We ran r2SCAN on tetragonal Ti2Os4SnSi (P4/mmm) and found that its ΔEf is -0.48 eV/atom.
We ran r2SCAN on V_{N}^0 in rhombohedral Lu8Zr7N6 (R-3m) and found that its total magnetic moment change ΔM upon vacancy formation is 0.00 μB.
We ran r2SCAN on monoclinic HfSe2S (P21/m) and found that its ΔEf is -1.25 eV/atom.
When SrCaAlTaO6 (Pc) is calculated with r2SCAN, the ΔEf is -3.35 eV/atom.
We ran r2SCAN on tetragonal NiCu4Ge (P4/nmm) and found that its compression modulus is 161 GPa.
We ran r²SCAN+rVV10 on orthorhombic PbHfS3 (Pnma) and found that its compression modulus is 86 GPa.
When cubic BaHg3ZnTe5 (P213) is calculated with r2SCAN, the volumetric mass density is 6.81 g cm⁻³, the decomposition energy (negative if stable) is 42 meV/atom and the cohesive energy of the solid is 2.24 eV/atom.
When In4SeS5 (Pmmn) is calculated with HSE06, the theoretical band gap is 1.26 eV.
When orthorhombic Cd14TiSe16 (Pma2) is calculated with r²SCAN+rVV10, the ΔEf is -0.74 eV/atom.
We ran HISS on cubic Ba2CaH6 (Fm-3m) and found that its theoretical Eg (HISS) is 3.70 eV and its theoretical Eg^dir − Eg (HISS) is 0.06 eV.
We ran r2SCAN on tetragonal Tl8Ru8O27 (P-4m2) and found that its ΔEf is -1.06 eV/atom.
When cubic ZrAl3 is calculated with r2SCAN, the shear modulus μ is 75 GPa and the Young's modulus is 184 GPa. As measured, ZrAl3 (I4/mmm) has a Young's modulus of 200 GPa (295 K, Berkovich nanoindentation).
We ran RPBE on the (0001) surface of Li6Zn2P (P-3m1) (remark: on the first side of (0001), next to Li and Zn) and found that its DFT-RPBE N2 dissociation barrier starting from the gas-phase molecule is 1.02 eV, its DFT-RPBE N2 dissociation barrier relative to the adsorbed molecule is 1.34 eV, its RPBE energy of the N2 dissociation transition state relative to the gas-phase molecule and clean surface is 1.02 eV and its final-state energy EFS for N2 dissociation (adjacent fragments, RPBE) is 0.16 eV.
When monoclinic Ba2SrIrO6 (C2/m) is calculated with r2SCAN, the frequency of the lowest Γ-point optical mode is 54 1/cm.
When hexagonal PbBe3O4 (P-62c) is calculated with HSE06, the ΔEf is -2.29 eV/atom.
We ran r²SCAN+rVV10 on Cs3K(TeO3)2 (P-3) and found that its vertical energy gap from the conduction band edge to the next band up is 1.01 eV, its smallest energy separation to the next band among states near the valence band maximum is 0.06 eV, its smallest principal effective mass of holes is 1.42 m₀, its hole effective mass in the heaviest direction is 4.11 m₀, its splitting between the spin-up and spin-down valence band maxima is 0.00 eV and its splitting between the top two valence bands at the VBM is 0.29 eV.
We ran r2SCAN on tetragonal Zr15Co13Bi15 (I-4m2) and found that its atomic volume is 20.4 A^3/atom.
We ran r2SCAN on BaSr3Mn2Ti2O12 (Pmmm) and found that its energy gain of the FM state over the most stable alternative spin configuration is -54 meV per magnetic atom.
When monoclinic Si3N4 (C2/m) is calculated with PBEsol, the shear modulus μ is 94 GPa and the Young's modulus is 238 GPa. Experimentally, Si3N4 (β, P63/m) has a shear modulus of 122 GPa and a Young's modulus of 310 GPa (ceramic, isotropic polycrystal).
We ran HSE06 on rhombohedral Ag2SiTeO6 (R3) and found that its theoretical direct gap Eg^dir is 2.49 eV and its theoretical band gap with SOC is 2.43 eV.
When trigonal Ba10(O2)(PO4)6 (P-3) is calculated with HSE06, the theoretical band gap is 4.10 eV.
When Pd4CuAg (P-3m1) is calculated with r²SCAN-L, the ΔEf is -0.04 eV/atom.
When triclinic W7PoO24 (P1) is calculated with r²SCAN+U, the volumetric mass density is 7.39 g cm⁻³ and the decomposition energy (negative if stable) is 47 meV/atom.
We ran r²SCAN+rVV10 on tetragonal Hf2Si2TeSe (P4mm) and found that its atomic volume is 20.2 A^3/atom.